{"compound": "BSCl", "space_group": "P21/m", "method": "PET-MAD-S 1.6+D3(BJ) (machine-learned potential)", "remark": "without LO-TO splitting", "maximum zone-center phonon frequency (no LO-TO splitting) [cm^-1]": 899}
{"compound": "Sn5SSe3Te", "space_group": "R3m", "method": "DFT (r2SCAN)", "D_calc [g cm⁻³]": 5.821, "average distance from each atom to its closest neighbor [Å]": 2.893, "lattice parameter a [Å]": 4.261, "c-axis length [Å]": 53.90, "Sn-site bond distance averaged over the first neighbor shell [Å]": 3.025}
{"compound": "Ag1 O4 V1 Zn1", "space_group": "No. 82", "method": "DFT (LDA)", "remark": "without LO-TO splitting", "maximum zone-center phonon frequency (no LO-TO splitting) [cm^-1]": 846}
{"compound": "C1 Sn1 Ti1 Zr1", "space_group": "No. 186", "method": "SOGGA", "formation energy from the elements [eV/atom]": -0.9}
{"compound": "As3 B4 In3 P4", "space_group": "No. 160", "method": "PET-MAD-S 1.6 (machine-learned potential)", "formation energy from the elements [eV/atom]": -0.1}
{"compound": "Al1 Mn1 Si1", "space_group": "No. 131", "method": "AM05", "atomic volume [Å³/atom]": 14}
{"compound": "ScHfP2", "space_group": "P4/mmm", "method": "r²SCAN+SOC", "density of states within about 0.2 eV of the Fermi energy [states/eV per atom]": 0.314, "Fermi-surface average of vF [10⁵ m/s]": 7.751}
{"compound": "Pt1 V5", "space_group": "No. 2", "method": "DFT-PBEsol", "density of states within about 0.4 eV of the Fermi energy [states/eV per atom]": 0.862}
{"compound": "Ag2 Ba1 Ge1 S2 Te2", "space_group": "No. 5", "method": "r²SCAN+SOC", "reciprocal of the direction-averaged inverse hole effective mass [m0]": 0.593}
{"compound": "Au1 K1 Mg1 Se2", "space_group": "No. 13", "method": "r²SCAN+D3(BJ)+SOC", "formation energy from the elements [eV/atom]": -1.1}
{"compound": "Hf4RhPd", "space_group": "P4/mmm", "method": "DFT (r2SCAN)", "atomic volume [Å³/atom]": 19}
{"compound": "Na2CdSnSe3S", "space_group": "P1", "method": "DFT (LDA)", "reciprocal of the direction-averaged inverse hole effective mass [m0]": 0.488}
{"compound": "LiSc2NbO6", "space_group": "R3", "system": "+3% biaxial strain in the (0001) plane", "method": "DFT (LDA)", "calculated direct band gap [eV]": 3.561}
{"compound": "Al1 Fe4 In5 Mn2", "space_group": "No. 139", "method": "MACE-MPA-0 (machine-learned potential)", "formation energy from the elements [eV/atom]": 0.2}
{"compound": "columbite-type SnO2", "method": "r²SCAN+D3(BJ)-ATM", "ε(0)": 12, "measured": "SnO2 (cassiterite, P42/mnm): static permittivity 13 (natural mineral, dielectric-liquid separation method)"}
{"compound": "Ag1 Au1 Se2", "space_group": "No. 12", "method": "HISS", "remark": "doubtful: it relaxed to a cell whose proportions differ from the given one's by over 8%", "calculated direct band gap [eV]": 2.110}
{"compound": "Ba2Sr2Ti2Se7S", "space_group": "P1", "method": "MACE-MPA-0 (machine-learned potential)", "Hill shear modulus [GPa]": 10.88, "isotropic Young's modulus in the Voigt–Reuss–Hill (VRH) scheme [GPa]": 28.05, "highest Γ-point phonon frequency of the simulation cell [cm^-1]": 406.1, "BaSrTiS4–BaSrTiSe4 mixing energy (P21/m endmembers as reference) [meV atom⁻¹]": -6.534, "Poisson's ratio (Hill)": 0.289, "isotropic aggregate VP [km/s]": 2.939}
{"compound": "zinc-blende AlP", "method": "DFT (r2SCAN)", "calculated bandgap energy [eV]": 1.9, "measured": "band gap 2.45 eV (300 K, indirect absorption edge)"}
{"compound": "Au7 Ni1", "space_group": "No. 225", "method": "MS-B86bl", "density of states within about 0.2 eV of the Fermi energy [states/eV per atom]": 0.405}
{"compound": "Ge1 Pd1 Si1", "space_group": "No. 107", "method": "DFT-PBEsol", "atomic volume [Å³/atom]": 15}
{"compound": "C2 V2 W1", "space_group": "No. 166", "method": "TPSS", "density of states within about 0.2 eV of the Fermi energy [states/eV per atom]": 0.723}
{"compound": "Ga1 In4 P2 Sb3", "space_group": "No. 160", "method": "vdW-DF-cx", "calculated bandgap energy [eV]": 0.0}
{"compound": "Al2 Co2 Si1", "space_group": "No. 164", "system": "+1% uniaxial strain along [0001]", "method": "DFT (LDA)", "atomic volume [Å³/atom]": 12}
{"compound": "Nb2 Pt1 Ta2", "space_group": "No. 8", "system": "+1.2% uniaxial strain along [010]", "method": "HISS", "density of states within about 0.2 eV of the Fermi energy [states/eV per atom]": 0.572, "energy difference ΔE with respect to the unstrained lattice [meV atom⁻¹]": 1.142, "uniaxial stress σ (positive in tension) [GPa]": 2.049}
{"compound": "Au3 Nb1 Se3 Te1", "space_group": "No. 160", "method": "HISS", "atomic volume [Å³/atom]": 29}
{"compound": "Mg1 Ni2 Zn3", "space_group": "No. 191", "method": "rev-vdW-DF2", "atomic volume [Å³/atom]": 14}
{"compound": "Mg6 N1 Tl2", "space_group": "No. 225", "method": "r²SCAN+D3(BJ)", "formation energy from the elements [eV/atom]": -0.3}
{"compound": "Al1 Ga1 Ni2", "space_group": "No. 225", "method": "PET-OMAD-S (machine-learned potential)", "bulk modulus B0 [GPa]": 156}
{"compound": "Sr2Mg2Ag2Si3Ge", "space_group": "C2", "method": "PET-MAD-S 1.6 (machine-learned potential)", "atomic volume [Å³/atom]": 21}
{"compound": "MgCd3TeS2Se", "space_group": "Pm", "method": "optB88-vdW", "CBM effective mass [m0]": 0.11}
{"compound": "F6 Ga1 Nb1", "space_group": "No. 225", "method": "PET-MAD-S 1.6 (machine-learned potential)", "atomic volume [Å³/atom]": 24}
{"compound": "In1 S1 Sc1 Se1", "space_group": "No. 160", "method": "optB88-vdW", "remark": "doubtful: the gap is so narrow that the bands may be inverted", "CBM effective mass [m0]": 0.41}